DFT results

Zn2SSe in P-4m2; GW (G0W0 from PBEsol); theoretical band gap Eg: 2.4 eV
GeTiO4 in P312, under biaxial strain of +1% in the (0001) plane; DFT (PBEsol); theoretical band gap Eg: 4.0 eV
GaSbSe3 in Pnma; PBE+D3(BJ); theoretical band gap Eg: 0.8 eV
Ta8N5 in P4/mmm; DFT (PBEsol); theoretical band gap Eg: 0.0 eV
Ag2PdSn in Pm, -0.8% [100] uniaxial strain; DFT (PBEsol); theoretical band gap Eg: 0.0 eV
In4AlN2Sb3 in R3m; HSE06+D3(BJ); theoretical band gap Eg: 0.0 eV
Si2CN4 in Aea2, +2.4% biaxial strain in the (001) plane, other dimensions held; DFT (PBE); theoretical band gap Eg: 4.3 eV
TiNbGe2Si2 in C2, under biaxial strain of +1.6% in the (100) plane; DFT (PBEsol); theoretical band gap Eg: 0.0 eV
sulvanite copper niobium selenide in P-43m; DFT (PBEsol); theoretical band gap Eg: 1.4 eV; vs measured: optical gap = 2.17 eV (from a Tauc plot for direct transitions, at an unstated temperature, by diffuse reflectance, on a powder)
α-quartz silicon dioxide in P3_221; revPBE; theoretical band gap Eg: 5.9 eV; vs measured: band gap = 9.0 eV (quartz, approximate)
A15 Nb3Pt in Pm-3n; DFT (PBEsol); theoretical band gap Eg: 0.0 eV; vs measured: band gap = 0 eV (A15, a metal, no gap)
HfTaCN in R3m; r2SCAN meta-GGA; theoretical band gap Eg: 0.0 eV